Computed values

hexagonal ZrFe3Ge2 (P63/mmc) was studied in r²SCAN, where its mean atomic volume equals 14.6 A^3/atom.

Measurements on AgClO4·H2O (Pbca) find a volume of 11.98 Å³/atom (diffraction). Within r²SCAN+rVV10, orthorhombic AgClO4·H2O (Pbca) is found to have a mean atomic volume of 11.1 A^3/atom.

orthorhombic Ba6Pd2Pt (Pnnm) was studied in r²SCAN, where its mean atomic volume equals 44.9 A^3/atom.

CsReCl6 (R-3) was studied in r²SCAN+rVV10, where its mean atomic volume equals 27.0 A^3/atom.

Within r²SCAN, ScW2Mn9 (C2) is found to have a mean atomic volume of 14.4 A^3/atom.

Within r²SCAN+rVV10, monoclinic Rb2BaCaBr6 (P21/c) is found to have a mean atomic volume of 37.6 A^3/atom.

Tl2CdUBr8 (P2/m) was studied in r²SCAN+U, where its mean atomic volume equals 37.4 A^3/atom.

Within r²SCAN, CaNiC2 (Amm2) is found to have a mean atomic volume of 12.4 A^3/atom.